Computed values

| Compound | Space group | Case | measured | Method | Remark | Average volume per atom [Å³ per atom] |
|---|---|---|---|---|---|---|
| BiRuO₃ | R3c, rhombohedral | - | - | DFT (r2SCAN) | - | 12.1 |
| Ti₂ZrCN₂ | I4/mmm, tetragonal | -4.5% biaxial strain in the (110) plane | - | DFT (r2SCAN) | - | 10.1 |
| Ta₃Nb₃Ge₂ | R32, rhombohedral | -0.75% uniaxial strain along [0001] | - | PET-OMAD-S (machine-learned potential) | - | 16.7 |
| SrSnO₂ | P2₁/m, monoclinic | - | - | DFT-PBEsol | - | 20.3 |
| HfTaV₂Si₄ | Pmmm, orthorhombic | - | - | DFT-PBE | - | 14.9 |
| In₃AlAs₄ | R3m, rhombohedral | +1.5% biaxial strain in the (0001) plane | - | DFT-PBE | - | 28.6 |
| B2 LaMg | Pm-3m | - | volume 31.05 Å³/atom (diffraction) | DFT (LDA) | - | 28.8 |
| Cs₂HgGeCl₆ | Amm2, orthorhombic | -0.75% uniaxial strain along [001] | - | DFT-PBEsol | - | 29.2 |
| ZrTiO₄ (zirconium titanate) | P4̄m2, tetragonal | - | - | WC | - | 10.4 |
| DyZnPO | R3̄m, rhombohedral | - | - | DFT-PBEsol | - | 16.1 |
| NaI (sodium iodide) | Fm3̄m, cubic | - | volume 33.90 Å³/atom (diffraction) | PBE+D3(BJ) | - | 32.7 |
| InBi (indium bismuthide) | P6₃mc, hexagonal | - | InBi (P4/nmm): volume 29.88 Å³/atom (diffraction) | DFT-PBEsol | - | 37.9 |
| PbCdSSe | P-6m2 | at 3 GPa | - | DFT (LDA) | - | 28.3 |
| Ba₂SrTi₃O₉ | Cm, monoclinic | -0.5% biaxial strain in the (001) plane | - | PBE+U | doubtful | 12.9 |
| magnesite (magnesium carbonate) | - | - | volume 9.30 Å³/atom (diffraction) | PET-MAD-S 1.6 (machine-learned potential) | - | 9.3 |
| Ta₃Nb₅N₈ | P3m1, trigonal | +1.5% uniaxial strain along [0001] | - | DFT-PBEsol | - | 10.8 |